Computed values

With DFT (PBEsol), we obtain for AlInN$_{2}$ [R$\bar{3}$m, No. 166] a min. optical phonon freq. at Γ (imag. as negative) of 184.9 1/cm. Experimentally, unstrained O2Si (P3221) has a volume of 12.56 Å³/atom (diffraction). With DFT (PBEsol), we obtain for alpha-quartz O$_{2}$Si [P3$_{1}$21, No. 152] ((0001)-plane biaxial strain: +2.4%) a cell volume per atom of 13.5 Å3/atom. Calculations on hexagonal B$_{2}$Nb ((11$\bar{2}$0)-plane biaxial strain: +1%) with DFT (r2SCAN) (remark: without LO-TO splitting) yield a top zone-centre optical mode of 799 1/cm. With DFT (PBEsol), we obtain for CdGaInTe$_{4}$ [I$\bar{4}$, No. 82] an isotropic aggregate V$_{S}$ of 1.676 km/s and a Θ$_{D}$ (elastic) of 173.6 K. Calculations on PtRh [P$\bar{3}$m1, No. 164] with DFT (PBE) yield a calculated electronic band gap of 0.00 eV. In experiments on unstrained CaO (Fm-3m), the band gap is 7.03 eV. With hybrid DFT (HSE06), we obtain for rock-salt CaO [Fm-3m] (+1.2% biaxial strain in the (001) plane) a calculated electronic band gap of 5.15 eV. With DFT (LDA), we obtain for TiMo3 [Cmmm] a cell volume per atom of 15.1 Å3/atom. With DFT (PBEsol), we obtain for CNTaTi [P4/mmm, No. 123] (remark: without LO-TO splitting) a top zone-centre optical mode of 632 1/cm.